First-principles data

CoPt3Ni2 (space group Cmmm), (010) surface, 11.4 Å film by DFT (PBEsol) → work function 5.4 eV
CaCu2As2 (space group P-3m1) by r2SCAN meta-GGA → calculated band gap 0.0 eV
HfTeHI (space group R3m), two-dimensional structure, 3 layers by r2SCAN+D3(BJ) (remark: doubtful) → ionization energy 2.4 eV
BaAu3Si (space group C2/m), Hf substituting for Ba, 1 in 6 by MACE-MPA-0 (machine-learned potential) → substitution energy 2.3 eV
D022 VAl3 (space group I4/mmm), (100) surface, 7.5 Å film by DFT-LDA → magnetic moment 0.1 μB per atom
(1 0 0) Pd2In surface (space group Pnma), 8.4 Å film by WC → density of states within about 0.2 eV of the Fermi level 0.427 states/eV per atom
(1 0 0) Ti2Ta5 surface (space group I4/mmm), 6.5 Å film by DFT (PBEsol) (remark: doubtful: the cells may differ in a second way, such as a distortion that only some of them made, so their differences needn't come from the stated change) → surface energy 2.6 J/m²
TiAl5 (space group C2/m), (010) surface, 17.1 Å film by v2-sregTM → work function 4.0 eV
L12 Fe3Ni (space group Pm-3m), (111) surface, 8.0 Å film by DFT (PBEsol) → density of states within about 0.2 eV of the Fermi level 1.329 states/eV per atom, spin polarisation near the Fermi level -19.38 %, largest spin moment on one atom 2.600 μB
BaSrCrO4 (space group P2_1/m) by HISS → largest spin moment on one atom 1.620 μB
(11-20) In3GaAs4 surface (space group P3m1), 6.3 Å film by HSE06 hybrid DFT → calculated band gap 1.6 eV; vs expt.: bulk In3GaAs4 (alloy, F-43m): band gap 0.57 eV (13 K, photoluminescence)
AgCu3 (space group Imma) by PET-OMat-S (machine-learned potential) → formation energy 0.1 eV per atom